Computed values

At the r2SCAN level, ordered W1.5Mo0.5CSi in #156 shows a density of states within about 0.2 eV of the Fermi level of 0.506 states/eV per atom. At the r2SCAN level, Ru2CuAl3 in Cmmm (at 2.5 GPa) shows a volume of 12.9 Å³ per atom. At the PBEsol level, Y2Se3 in #70 (on the lattice of Y2S3) shows a calculated band gap of 0.64 eV. According to HSE06, GaZr4Si in #97 (remark: without LO-TO splitting) has a highest zone-center phonon frequency of 306 cm⁻¹. At the r2SCAN level, CdBe3S3Se in Pmm2 (+3% uniaxial strain along [100]) shows an energy relative to the unstrained cell of 5.674 meV/atom and a uniaxial stress, positive in tension of 3.393 GPa. At the LDA level, Mo2Nb in #227 shows a volume of 16.5 Å³ per atom. At the rev-vdW-DF2 level, GeSe in P3m1 shows a calculated band gap of 0.00 eV. In the lab, GeSe (Pnma) shows a band gap of 1.08 eV (indirect). At the r²SCAN+rVV10 level, Ga5InBAs7 in #160 (+3% uniaxial strain along [0001]) shows a volume of 22.4 Å³ per atom. At the r2SCAN level, Ga4Pt3Ca in #123 shows a calculated band gap of 0.00 eV. At the r2SCAN level, Ge5Si2C in #35 (at 8 GPa) shows a longest distance from C to its first shell of neighbours of 2.069 Å and a change in volume of -7.003 %. At the r²SCAN+rVV10 level, kutnahorite (MnCaC2O6) shows a largest spin moment on one atom of 4.420 μB. At the LDA level, Ni3Se4O2 in #146 shows a formation energy of -0.29 eV per atom. According to HISS, ZnSrO2 in #152 has a bulk modulus of 108 GPa. At the PBEsol level, KNaLi2Be4P4 in C2/m shows a mean distance from P to its 3 nearest neighbours of 2.116 Å. At the PBEsol level, ordered TiMnAl1.5Ga0.5 in #107 shows a density of 5.237 g/cm³, a mean distance to the nearest neighbour of 2.622 Å, a lattice constant a of 3.901 Å, a lattice constant c of 14.85 Å, a mean distance from Al to its 12 nearest neighbours of 2.718 Å and a mean distance from Ga to its 12 nearest neighbours of 2.712 Å. According to HSE06, VCoSi in F-43m has a volume of 12.8 Å³ per atom. In the lab, VCoSi (Pnma) shows a volume of 12.23 Å³/atom (293 K, diffraction).